Computed values

PBE0 predicts that Ba2TeS4 [P21/m] has a computed widest gap near the Fermi level of 2.909 eV and a computed gap between filled and empty levels of 2.909 eV.

DD-r2SCANH predicts that Mn substituting for Mo (Mn_Mo) (site 2 of 2) in β-magnesium molybdate (1 in 4) (remark: doubtful) has a computed widest gap near the Fermi level of 3.656 eV. In experiments on undoped MgMoO4 (C2/m), the band gap is 4.97 eV (single crystal, optical absorption edge).

revPBE0 gives CsZnAs [P63/mmc] a computed widest gap near the Fermi level of 1.790 eV and a computed gap between filled and empty levels of 1.790 eV.

hybrid DFT (HSE06) gives Cl substituting for Se (site 1 of 3) in SrHgGeSe4 [Ama2] (1 in 16) a computed widest gap near the Fermi level of 1.494 eV and a computed gap between filled and empty levels of 0.000 eV. In experiments on undoped SrHgGeSe4 (Ama2), the band gap is 2.42 eV (powder).